Simulation summary

PBEsol predicts that ordered Al0.8Ga0.2N in I-4 has a lowest optical phonon at the zone centre (negative if imaginary) of 246.0 cm⁻¹.
PBEsol gives InGeO3 in P-31m a theoretical band gap of 1.26 eV.
r2SCAN+D3(BJ) predicts that silicon tetrafluoride (SiF4) in I-43m (remark: doubtful: two programs disagree under rVV10) has a volume of 14.8 Å³ per atom. As measured, it has a volume of 15.83 Å³/atom (diffraction).
PBEsol predicts that Ag3HfF7 in Cm (+1.2% axial strain in the [100] direction) has a volume of 14.4 Å³ per atom.
BEEF-vdW predicts that C16H28N2S2Zn in C2 has a mean electron mass of 4.48 electron masses.
PBEsol predicts that La2STeH2 in P-3m1 (remark: doubtful) has a hole mass (harmonic mean over directions) of 0.617 m_e.
r²SCAN gives Hg3Se2Te in P31m (remark: doubtful) a volume of 31.6 Å³ per atom.
PET-OMat-S (machine-learned potential) predicts that AlTaNb2W4 in C2/m has an energy of formation of -0.02 eV per atom.
PBEsol predicts that SrCu2O2 in I4_1/amd ((001) plane strained biaxially by +2%) has a hole mass (harmonic mean over directions) of 0.730 m_e, an energy relative to the unstrained cell of 2.943 meV/atom and a mean in-plane stress, positive in tension of 1.767 GPa.
r²SCAN gives Y2Fe2CGe2 in C2/m a density of states within about 0.2 eV of the Fermi level of 0.494 states/eV per atom.
LC-ωPBE predicts that C14H12CoN2O10 in P-1 has a largest spin moment on one atom of 2.690 μB.
PBEsol+DMFT predicts that Nb2W5 in R-3m (-2% biaxial strain in the (11-20) plane) has a largest lasting moment of a d shell in the paramagnet of 0.000 μB, a largest instantaneous moment of a d shell of 1.700 μB and a mass enhancement of the quasiparticles of 1.022.
PBEsol predicts that Co3Al4 in I4/mmm has a transverse speed of sound in a polycrystal of 3.589 km/s and an elastic Debye temperature of 516.4 K.
rVV10 gives Ge8H19AlCl2N2 in P21 a bulk modulus of 8 GPa.
r2SCAN+D3(BJ) gives KAs4N3O6 in P6/mmm a volume of 15.7 Å³ per atom.
r²SCAN gives Y2PbSi in Amm2 (on the lattice of Y2SiGe) a transverse speed of sound in a polycrystal of 2.866 km/s and an elastic Debye temperature of 338.8 K.
PBEsol predicts that Fe2ScO in I4_1/amd (keeping the Fe2InO lattice) has a density of states within about 0.2 eV of the Fermi level of 1.057 states/eV per atom and a largest spin moment on one atom of 1.746 μB.
MS0 predicts that Zr2Rh4NiPd in Cmmm has a theoretical band gap of 0.00 eV.
HSE06 predicts that 2H β-CuCNS (-1.5% axial strain in the [11-20] direction) has a lattice constant a of 3.899 Å, a lattice constant c of 10.95 Å, a density of 2.835 g/cm³, a mean distance to the nearest neighbour of 1.476 Å, a shortest distance from C to its first shell of neighbours of 1.161 Å and a longest distance from C to its first shell of neighbours of 1.161 Å. In the lab, unstrained CuCNS (β, 2H, P63mc) shows a = 3.856, c = 10.97 Å (single crystal, X-ray diffraction). In the lab, unstrained CuCNS (phase not stated) shows a density of 2843 kg/m³ (298 K).
LDA gives TiVInC in P6_3mc a density of states within about 0.2 eV of the Fermi level of 0.598 states/eV per atom.
PET-OMAD-S (machine-learned potential) predicts that SrCuGa in P6_3/mmc (remark: without LO-TO splitting) has a top optical phonon of 191 cm⁻¹.
TASK gives Ga2Se2S in Cm (keeping the Sb2Se2S lattice) (remark: doubtful: a control may not isolate what it is meant to, or may not be quite as described) a mean electron mass of 0.17 electron masses.
PBEsol gives Rh5Fe in P4/mmm (at 10 GPa) (remark: not the ground state) a change in volume of -3.440 %.
PET-OMat-S (machine-learned potential) gives V8FeCoZn2 in I4/mmm an energy of formation of 0.01 eV per atom.